When orthorhombic Sc$_4$SbTe$_3$ (Cmmm) is calculated with DFT-PBEsol, the mass per unit volume is 5.785 g/cc and the average nearest-neighbor distance is 2.877 Å. When Cs2KVF6 (Fm-3m) is calculated with DFT (r2SCAN), the mass per unit volume is 4.230 g/cc, the average nearest-neighbor distance is 2.264 Å, the lattice parameter a is 9.036 Å and the avg. NN distance at the V site (6 neighbors) is 1.951 Å. In experiments on it, the density is 4.2 g/cm³ (elpasolite, powder) and a = 9.047 Å (diffraction). We ran DFT (r2SCAN) on tetragonal Sc$_2$Cu$_2$Al (P4/mbm) and found that its mass per unit volume is 4.754 g/cc, its average nearest-neighbor distance is 2.608 Å, its lattice parameter a is 6.965 Å, its cell parameter along the c axis is 3.513 Å and its avg. NN distance at the Al site (14 neighbors) is 3.071 Å. When orthorhombic Mn$_2$RuPd$_6$ (Fmmm) is calculated with DFT-PBEsol (remark: doubtful), the mass per unit volume is 11.10 g/cc, the average nearest-neighbor distance is 2.623 Å, the lattice parameter a is 3.856 Å, the b is 11.32 Å, the cell parameter along the c axis is 11.64 Å and the avg. NN distance at the Ru site (12 neighbors) is 2.664 Å. We ran r2SCAN+rVV10 on rhombohedral In$_2$Ge$_3$S$_3$Te$_3$ (R3m) and found that its mass per unit volume is 5.580 g/cc, its average nearest-neighbor distance is 2.693 Å, its lattice parameter a is 3.987 Å, its cell parameter along the c axis is 60.08 Å and its average first-shell bond length around the In site is 2.827 Å. When tetragonal PtMn$_8$ (I4/mmm) is calculated with DFT (r2SCAN), the mass per unit volume is 10.62 g/cc, the average nearest-neighbor distance is 2.387 Å, the lattice parameter a is 7.520 Å, the cell parameter along the c axis is 3.510 Å and the avg. NN distance at the Mn site (12 neighbors) is 2.491 Å. When tetragonal Hf$_4$O$_5$ (I4/m) is calculated with DFT (r2SCAN), the mass per unit volume is 12.45 g/cc, the average nearest-neighbor distance is 2.154 Å, the lattice parameter a is 6.965 Å, the cell parameter along the c axis is 4.365 Å and the avg. NN distance at the Hf site (6 neighbors) is 2.223 Å. We ran DFT (r2SCAN) on InGaAl3Sb5 (R3m) (R3m order with 7% unlike pairs) and found that its mass per unit volume is 4.755 g/cc, its average nearest-neighbor distance is 2.689 Å, its lattice parameter a is 4.420 Å and its cell parameter along the c axis is 108.3 Å. When C2H4As4 (Cc) is calculated with rVV10, the mass per unit volume is 3.392 g/cc, the average nearest-neighbor distance is 1.567 Å, the lattice parameter a is 6.251 Å, the b is 15.11 Å, the cell parameter along the c axis is 6.842 Å and the ∠(a, c) of the conventional cell is 96.76 deg. We ran DFT (r2SCAN) on trigonal CoAg$_2$PdIn$_2$ (P3m1) and found that its mass per unit volume is 9.835 g/cc, its average nearest-neighbor distance is 2.770 Å, its lattice parameter a is 4.549 Å, its cell parameter along the c axis is 5.754 Å and its avg. NN distance at the Pd site (14 neighbors) is 3.005 Å. When orthorhombic Ir$_8$FeCo (Cmmm) is calculated with DFT (r2SCAN), the mass per unit volume is 19.86 g/cc, the average nearest-neighbor distance is 2.669 Å, the lattice parameter a is 3.830 Å, the b is 18.84 Å, the cell parameter along the c axis is 3.831 Å and the avg. NN distance at the Ir site (12 neighbors) is 2.701 Å. We ran DFT (r2SCAN) on YSc2In2N5 (C2/m) and found that its mass per unit volume is 6.309 g/cc, its average nearest-neighbor distance is 2.276 Å, its lattice parameter a is 5.684 Å, its b is 16.54 Å, its cell parameter along the c axis is 5.681 Å and its ∠(a, c) of the conventional cell is 109.4 deg. When InGaCuO4 (R3m) is calculated with DFT (r2SCAN), the mass per unit volume is 6.417 g/cc, the average nearest-neighbor distance is 1.960 Å, the lattice parameter a is 3.395 Å, the cell parameter along the c axis is 24.28 Å and the avg. NN distance at the Cu site (4 neighbors) is 1.971 Å. When YGa3 (Pm-3m) is calculated with DFT-PBEsol, the mass per unit volume is 6.652 g/cc, the average nearest-neighbor distance is 2.974 Å, the lattice parameter a is 4.206 Å and the avg. NN distance at the Y site (12 neighbors) is 2.974 Å. When NbMoB (Cmcm) is calculated with DFT (r2SCAN), the mass per unit volume is 8.584 g/cc, the average nearest-neighbor distance is 2.263 Å, the lattice parameter a is 3.255 Å, the b is 14.97 Å, the cell parameter along the c axis is 3.171 Å and the avg. NN distance at the Nb site (6 neighbors) is 2.412 Å. When HfTaSnS6 (P3m1) is calculated with r2SCAN+D3(BJ), the mass per unit volume is 5.766 g/cc, the average nearest-neighbor distance is 2.520 Å, the lattice parameter a is 3.551 Å, the cell parameter along the c axis is 17.69 Å and the avg. NN distance at the S site (3 neighbors) is 2.521 Å. We ran DFT (r2SCAN) on tetragonal CdCrRh$_2$ (P4/mmm) (remark: doubtful: a missing or small moment may come from starting with too little spin, or none) and found that its mass per unit volume is 10.68 g/cc, its lattice parameter a is 2.782 Å and its cell parameter along the c axis is 7.441 Å. We ran DFT-PBEsol on tetragonal Pt$_2$CoNiGe$_2$ (P$\bar{4}$m2) and found that its mass per unit volume is 13.58 g/cc, its average nearest-neighbor distance is 2.371 Å, its lattice parameter a is 3.607 Å, its cell parameter along the c axis is 6.136 Å and its avg. NN distance at the Co site (12 neighbors) is 2.581 Å. When monoclinic AlVNb$_2$O$_8$ (Cm) (AFM, alternating (110) planes) is calculated with DFT (r2SCAN), the mass per unit volume is 4.425 g/cc and the average nearest-neighbor distance is 1.878 Å. When hexagonal Ti$_2$NbRuN$_4$ (P$\bar{6}$m2) is calculated with DFT (r2SCAN), the mass per unit volume is 7.092 g/cc, the average nearest-neighbor distance is 2.124 Å, the lattice parameter a is 2.924 Å, the cell parameter along the c axis is 10.93 Å and the avg. NN distance at the Nb site (6 neighbors) is 2.200 Å. When hexagonal ZrNbGaC (P$\bar{6}$m2) is calculated with DFT (r2SCAN), the mass per unit volume is 7.094 g/cc, the average nearest-neighbor distance is 2.397 Å, the lattice parameter a is 3.219 Å, the cell parameter along the c axis is 13.87 Å and the avg. NN distance at the Zr site (3 neighbors) is 2.277 Å. We ran DFT (r2SCAN) on trigonal InGa$_3$SbAs$_3$ (P3m1) and found that its mass per unit volume is 5.410 g/cc, its average nearest-neighbor distance is 2.498 Å, its lattice parameter a is 4.158 Å, its cell parameter along the c axis is 13.74 Å and its avg. NN distance at the Sb site (4 neighbors) is 2.651 Å. We ran DFT (r2SCAN) on AlMo5 (Cmmm) and found that its mass per unit volume is 9.070 g/cc, its average nearest-neighbor distance is 2.678 Å, its lattice parameter a is 4.428 Å, its b is 9.399 Å, its cell parameter along the c axis is 4.458 Å and its avg. NN distance at the Al site (8 neighbors) is 2.751 Å. We ran DFT (r2SCAN) on rhombohedral Cu$_4$Al$_3$ (R3) and found that its mass per unit volume is 6.214 g/cc, its average nearest-neighbor distance is 2.555 Å, its lattice parameter a is 6.962 Å, its cell parameter along the c axis is 6.400 Å and its shortest interatomic distance involving Cu is 2.545 Å. As measured, Cu4Al3 (ζ) has a density of 5.6 g/cm³.